DFT results

In4AlP5 (space group R3m)
functional: optB88-vdW
volume: 26 Å^3/atom

Cs2SiF6 (space group Fm-3m, No. 225), uniaxially strained by -1% along [111]
functional: GGA-PBEsol
volume: 19 Å^3/atom
expt.: unstrained Cs2SiF6 (Fm-3m): volume 19.52 Å³/atom (diffraction)

YSc2N3 (space group P-3m1), -0.8% uniaxial strain along [1-100]
functional: GGA-PBEsol
volume: 12 Å^3/atom

Li2AuSn (space group F-43m), at 5 GPa
functional: r²SCAN+SOC
volume: 16 Å^3/atom
expt.: Li2AuSn (F-43m) at ambient pressure: volume 16.68 Å³/atom (diffraction)